Calculated properties

r2SCAN+SOC predicts that monoclinic Li3MgRh4Zn4 (Cm, No. 8) (remark: doubtful: it includes the strain energy of another functional's geometry) has an alloy formation enthalpy from the Amm2 parent compounds MgRhZn and LiRhZn of 15.62 meV/atom.

When ErTiSi (P4/nmm) is measured, the ordered moment is 8.4 μB (for Er, 2 K, neutron powder diffraction). HSEsol predicts that tetragonal ErTiSi (P4/nmm, No. 129) has an average DOS within approximately ±0.2 eV of the Fermi level of 0.403 states/eV per atom, a spin polarization P close to the Fermi level of 42.91 % and a highest spin moment of any atom of 3.131 μB.

HSE06 predicts that hexagonal FePdNi6 (P-6m2, No. 187) (remark: doubtful: the cells may be in different spin or electronic states, so their differences needn't come from the stated change) has an average DOS within approximately ±0.4 eV of the Fermi level of 0.431 states/eV per atom and a spin polarization P close to the Fermi level of -54.68 %.

vdW-DF predicts that neutral Te_i in monoclinic Ba2GeTe5 (Cm, No. 8) (simulation box of 32 atoms) has an average DOS within approximately ±0.4 eV of the Fermi level of 0.199 states/eV per atom.

r2SCAN gives a neutral Br vacancy (site 2 of 2) in Na2PbMnBr6 (R3) (30-atom cell) a mean outward relaxation of the nearest neighbours around the defect of -0.037 Å and a maximum host-atom displacement of 0.505 Å.

rev-vdW-DF2 gives tetragonal Ti2WGe2 (P4/mbm, No. 127) an average DOS within approximately ±0.4 eV of the Fermi level of 0.456 states/eV per atom.

PBEsol predicts that tetragonal RbCaCl3 (P4/mbm, No. 127) has a theoretical E_gap of 5.21 eV.

LDA gives an orthorhombic ordered MgS0.5Se0.5(1 0 0) slab (Pmmn, No. 59) (9.4-Å-thick slab) an ionisation energy of 5.18 eV.

HSE12s predicts that neutral V_O in trigonal Pu2O2S (P-3m1, No. 164) (simulation box of 30 atoms) has a theoretical widest band gap in the vicinity of the Fermi level of 0.700 eV, a theoretical energy of the lowest unoccupied state relative to the highest occupied state of 0.000 eV, a total magnetic moment per cell of 62 μB and a highest spin moment of any atom of 4.412 μB.

BLYP gives the (100) surface of CaMnFeSi2 (I-4m2) (3.8 Å film) (remark: doubtful: it includes the strain energy of another functional's geometry) an E_surf of 1.28 J m⁻².

HSE12 predicts that an isolated sheet of rhombohedral Ti3VTe8 (R-3m, No. 166) (1L) has a magnetic moment of 0.15 Bohr magnetons per atom.

PBEsol gives h-ScRuSi a formation energy of -0.96 eV atom⁻¹.

mBEEF gives a neutral Rh vacancy (site 3 of 3) in Sr8Rh5 (Pm-3m) (26-atom cell) an average DOS within approximately ±0.4 eV of the Fermi level of 0.626 states/eV per atom.

PBEsol predicts that monoclinic Ni8Cu3 (C2/m, No. 12) has an average volume per atom of 10.6 Å³ per atom.

PET-OMAD-S (machine-learned potential) predicts that tetragonal Zr2WSi2 (P4/mbm, No. 127) has a second-order elastic constant C44 of 117.2 GPa, a largest normal-mode wavenumber at the simulation cell's Brillouin-zone center of 428.4 cm^-1, a Hill-averaged Poisson ratio of 0.256, a polycrystalline longitudinal elastic wave velocity vl of 5.858 km s⁻¹, a transverse sound velocity vt of the polycrystalline aggregate of 3.353 km s⁻¹ and an elastic Debye temperature θD of 434.2 K.

HSE12s gives Pt_Ni in monoclinic Ru2NiCuAl4 (Cm, No. 8) (1 out of 4) an average DOS within approximately ±0.4 eV of the Fermi level of 0.222 states/eV per atom.